DFT results

Compound	Symmetry	System	Theory	Remark	Result	measured
NF3	P63	-	r2SCAN+rVV10	-	magnetic moment 0.00 Bohr magnetons per atom	-
tetragonal Se2Si	I-42d	-	r2SCAN+rVV10	-	E_f -0.50 eV atom⁻¹	Se2Si (phase not stated): formation enthalpy = -177.6 kJ/mol (single crystal, 298.15 K, fluorine combustion calorimetry)
tetragonal Cu2O4Ti	I4_1/a	-	r2SCAN+U	-	shear modulus G 72 GPa; elastic modulus (E) 194 GPa	-
rhombohedral TeTl	R3m	-	Boltzmann transport with scattering in proportion to the density of states (r2SCAN's bands fitted to HSE06's, with spin-orbit coupling)	-	thermoelectric power of the undoped compound at 300 K, with relaxation time inversely proportional to the density of states 26 μV/K; thermoelectric power for 10²⁰ electrons/cm³ at 300 K assuming a relaxation time inversely proportional to the density of states -40 μV/K; S (p = 10²⁰ cm⁻³, T = 300 K, τ⁻¹ ∝ DOS) 26 μV/K	-
cubic GaGeNi	F-43m	-	r²SCAN	-	V/N 14.8 Å³/atom	-
cubic BSb	-	carriers: electrons	PBEsol, with HSE06's band energies	-	electron mobility μe along the most favorable axis, from full electron–phonon matrix elements 450 cm²/(V s); n-type weighted mobility μn(md*/m0)^(3/2) 870 cm²/(V s); electron transport lifetime τtr 85 fs; absolute value of the Seebeck coefficient S at n = 10¹⁸ cm⁻³ (n-type, same model) 470 μV/K; relative contribution of acoustic phonons to the resistivity for conduction electrons, to the nearest 5 per cent 90 %; electron density-of-states effective mass (HSE06) 1.55 mₑ	-
tetragonal AgCdHg2LiTe4	P-42m	(001)-oriented surface	r2SCAN+rVV10	-	surface energy 0.32 J/m²	-
tetragonal S3SiZn	P4_2/mnm	-	r²SCAN	-	shear modulus G 19 GPa; elastic modulus (E) 48 GPa	-
hexagonal C4ReW3	P-6m2	-	r²SCAN	-	magnetic moment 0.00 Bohr magnetons per atom	-
monoclinic AlF5Sn	C2/m	-	r²SCAN	-	bulk modulus 24 GPa	-
PaCoGe	P63mc	(11-24) surface, no spin	r²SCAN	-	surface energy 1.63 J/m²	-
rhombohedral Be3N2O6Si3	R3	-	r²SCAN	-	minimum optical vibrational frequency 175 cm^-1; width of the negative-permittivity region between 770 and 1250 cm⁻¹ 153 cm^-1	-
Ag2NiPdO4	P2/m	-	r2SCAN+U	-	E_f -0.70 eV atom⁻¹	-
tetragonal ordered Ge0.5Si0.5S2	I-4	-	HSE	-	E_f -0.55 eV atom⁻¹	-
orthorhombic Co2Ni	Pnma	-	r²SCAN	-	calculated Eg 0.00 eV	-
orthorhombic Hf2Pt6Ta	Cmcm	(010)-oriented surface	r²SCAN	-	E_vac − EF 4.58 eV	-
tetragonal K5O2Sr2	P4/mmm	-	r²SCAN	-	bulk modulus 7 GPa	-
cubic GePdS	P2_13	-	HSE	-	calculated Eg 0.57 eV	-
La2YWO3N3	P21	(111) surface	r²SCAN	-	surface energy 1.18 J/m²	-
tetragonal Lu6N4Rh	I4/mmm	-	r²SCAN	-	ρ(300 K) for 8 nm × 8 nm wire from r2SCAN 20.5 μΩ cm	-
triclinic Cl2F3KMoO	P-1	-	HSE	-	calculated Eg 3.10 eV	-
monoclinic O2Si	Cc	-	r²SCAN	without LO-TO splitting	ω_max(Γ) 1209 cm^-1	O2Si (P42/mnm): highest zone-centre phonon = 966.2 cm⁻¹ (Raman)
tetragonal Ga5Rh	I4/mcm	spin-orbit: if heavy	anisotropic Eliashberg theory in r2SCAN	-	Tc (anisotropic Eliashberg, r2SCAN, any SOC correction included) 6.7 K	-
monoclinic Cu2In2MgS5	Cm	-	r²SCAN	-	calculated Eg 0.42 eV	-